First-principles data

Task: estimate the r2SCAN+U result for Sr2MnReO6 double perovskite.
Answer: maximum atomic magnetic moment μ_max 4.14 μ_B, net magnetization 0.36 T, abs((N_↑ − N_↓)/(N_↑ + N_↓)) at E_F 100 % and energy gain of the FM state over the most stable alternative spin configuration 50 meV per magnetic atom
In the lab, it shows a saturation moment per atom of 0.28 μB (double perovskite, 4.2 K, at 5 T).

Q: What does DFT-HSE06 give for CdZn3Te4 (cadmium zinc telluride) in P-4m2?
A: The computed bandgap is 1.96 eV.

Q: What does r2SCAN+rVV10 give for plumbous sulfate (PbSO4) in Ama2?
A: The total magnetic moment per atom is 0.00 μB/atom.

Task: estimate the r2SCAN+rVV10 result for GdInI (gadolinium indium iodide) in P-3m1.
Answer: formation energy from the elements -1.03 eV/atom

Task: estimate the DFT-r2SCAN result for Ge1 Hf1 O6 Pb2 in Fm-3m.
Answer: total magnetic moment per atom 0.00 μB/atom

Task: estimate the DFT-PBE result for As1 B2 V2 in P63/mmc.
Answer: formation energy from the elements -0.67 eV/atom

Q: What does DFT-PBE give for La3Au3Sb4 (lanthanum gold antimonide) in I-43d?
A: The formation energy from the elements is -0.96 eV/atom.

Q: What does vdW-DF-cx give for Ca1 S1 Se1 Sr1 in P4/mmm?
A: The mass density is 3.77 g/cc.

Q: What does DFT-r2SCAN give for La7Os4C9 (lanthanum osmium carbide) in C2/m?
A: The total magnetic moment per atom is 0.00 μB/atom.

Task: estimate the DFT-r2SCAN result for intermetallic Rh4CuAl3 in I4/mmm.
Answer: volume 13.1 Å³ per atom

Q: What does r2SCAN+rVV10 give for NaIO3 in R3m?
A: The total magnetic moment per atom is 0.00 μB/atom.

Q: What does DFT-PBE give for ScB2C4 in Pmc21?
A: The total magnetic moment per atom is 0.00 μB/atom.

Q: What does DFT-r2SCAN give for G-phase Nb6Ni16Ge7?
A: The formation energy from the elements is -0.38 eV/atom.

Q: What does r2SCAN+U give for CdFeF4 (cadmium iron fluoride) in P2/c?
A: The maximum atomic magnetic moment μ_max is 3.46 μ_B, the net magnetization is 0.00 T and the energy gain of the FM state over the most stable alternative spin configuration is -3 meV per magnetic atom.

Task: estimate the r2SCAN+U result for LiMn2AlO6 in R3.
Answer: formation energy from the elements -2.33 eV/atom

Q: What does DFT-r2SCAN give for CuCd2Mn3O8 (copper cadmium manganese oxide) in P-1?
A: The maximum atomic magnetic moment μ_max is 3.28 μ_B, the net magnetization is 0.72 T and the energy gain of the FM state over the most stable alternative spin configuration is -28 meV per magnetic atom.

Task: estimate the DFT-PBE result for C14 CeOs2.
Answer: formation energy from the elements -0.22 eV/atom

Task: estimate the DD-r2SCANH with spin-orbit coupling result for Sr2CaF6 in I4/mmm.
Answer: energy by which the lowest direct gap exceeds the band gap with the DD-r2SCANH functional 0.11 eV

Q: What does DFT-r2SCAN give for F3 Mg2 O3 Ta1 in Cm?
A: The volume is 11.9 Å³ per atom.

Q: What does a learned potential, which relaxed it where DFT didn't give for La2 O13 Si2 Ti3 in P1?
A: The MLIP-optimized volume is 12.08 Å³ per atom, the MLIP formation energy of the MLIP-relaxed structure is -3.388 eV/atom and the energy above hull (E_hull) from relaxation with only a machine learning interatomic potential is 77 meV/atom.

Q: What does r2SCAN+U give for Fe2 O9 Sr3 Te1 in P-3m1?
A: The formation energy from the elements is -2.35 eV/atom.

Task: estimate the DFT-HSE06 result for LaLuS3 (lanthanum lutetium sulfide) in Cmcm.
Answer: computed bandgap 1.50 eV

Q: What does DFT-r2SCAN give for Co7Ge (cobalt germanide) in P-6m2?
A: The volume is 11.0 Å³ per atom.

Q: What does DFT-r2SCAN give for Ba3In2W2O12 (barium indium tungsten oxide) in P-4m2?
A: The mass density is 7.31 g/cc, the signed distance to the hull of all other phases (positive above) is 52 meV/atom and the E_coh per atom is 5.79 eV/atom.

Q: What does DFT-HSE06 give for B2 Cu2 S5 Zn1 in C2?
A: The computed lowest direct bandgap is 2.43 eV, the mass density is 3.61 g/cc and the signed distance to the hull of all other phases (positive above) is 92 meV/atom.

Q: What does DFT-PBE give for potassium lithium sulphate (KLiSO4) in P63?
A: The volume is 14.8 Å³ per atom.
In the lab, KLiSO4 (P63) shows a volume of 14.12 Å³/atom (diffraction).

Q: What does r2SCAN+U give for Ba3La2Fe3O12 (barium lanthanum iron oxide) in P1 (remark: the magnetic order is undecided)?
A: The total magnetic moment per atom is 0.30 μB/atom.

Task: estimate the DFT-r2SCAN result for SrAgAs (strontium silver arsenide) in P63/mmc.
Answer: mass density 6.01 g/cc, signed distance to the hull of all other phases (positive above) -62 meV/atom and E_coh per atom 3.43 eV/atom

Task: estimate the DFT-HSE06 result for BaPa2TiN5 in Immm.
Answer: formation energy from the elements -1.65 eV/atom

Q: What does diffusion Monte Carlo on cohesion (with LDA's fixed nodes) give for Ba2ZrO4 in I4/mmm?
A: The cohesive energy E_coh from diffusion quantum Monte Carlo is 6.30 eV/atom.

Task: estimate the DFT-PBE result for GdTiSi2 in Pmn21.
Answer: maximum atomic magnetic moment μ_max 7.00 μ_B, net magnetization 0.00 T, abs((N_↑ − N_↓)/(N_↑ + N_↓)) at E_F 0.0 % and energy gain of the FM state over the most stable alternative spin configuration -1 meV per magnetic atom

Q: What does r2SCAN+rVV10 give for Cr1 F3 H6 N2 in C2/m?
A: The maximum atomic magnetic moment μ_max is 2.36 μ_B, the net magnetization is 0.00 T and the energy gain of the FM state over the most stable alternative spin configuration is -20 meV per magnetic atom.